First-principles data

Bi3Sb3Se8S, sheet / PBEsol+D3(BJ) / conduction band minimum below the vacuum level: 5.1 eV
tetragonal TlInSe2 [I4/mcm], (101) surface, 10.4 Å film / PBEsol / conduction band minimum below the vacuum level: 3.6 eV
Ag2CO3 [P21/m], (001) surface, 14.8 Å film / PBEsol / conduction band minimum below the vacuum level: 5.4 eV
SnGeSe4 [P2/m], sheet, 1 layer / LDA / conduction band minimum below the vacuum level: 5.8 eV
orthorhombic GeSiO4 [Cmmm], (010) surface plane, 6.1 Å film / PBE+D3(BJ) / conduction band minimum below the vacuum level: 5.4 eV
Ga2SeS, sheet / HSE06 (remark: doubtful) / conduction band minimum below the vacuum level: 3.5 eV
CuPt-ordered InGaAs2, (11-20) surface plane, 6.3 Å film / PBEsol+D3 / conduction band minimum below the vacuum level: 4.6 eV
ZrO2 [P42/nmc], (100) surface, 3.6 Å film / HSE06@PBE / conduction band minimum below the vacuum level: 1.9 eV [experimental value: ZrO2 (phase not stated): electron affinity = 2.07 eV]
β-indium monoselenide, sheet, 1 layer / HSE06@PBE / conduction band minimum below the vacuum level: 4.1 eV [experimental value: InSe (layered, R3m): electron affinity = 4.45 eV (few layers)]
InGaAl2N4 [I-4], (100) surface, 6.9 Å film / HSE06@PBE / conduction band minimum below the vacuum level: 4.4 eV
CaFCl, sheet / PBE+D3 (remark: doubtful) / conduction band minimum below the vacuum level: 2.9 eV
tetragonal SrZnNF [P4/nmm], (100) surface plane, 3.7 Å film / PBEsol / conduction band minimum below the vacuum level: 2.1 eV
zinc-blende SiGe [F-43m], (110) surface, 5.9 Å film, hydrogen-capped / PBE / conduction band minimum below the vacuum level: 3.0 eV
rutile hafnia [P42/mnm], (001) surface plane, 8.1 Å film / PW91 / conduction band minimum below the vacuum level: 2.1 eV [experimental value: HfO2 (phase not stated): electron affinity = 2.7 eV]
PbSnS2 [Amm2], (010) surface, 10.3 Å film / HSE06@PBE / conduction band minimum below the vacuum level: 3.7 eV
ScGeSbTe4, sheet / vdW-DF (remark: doubtful) / conduction band minimum below the vacuum level: 4.5 eV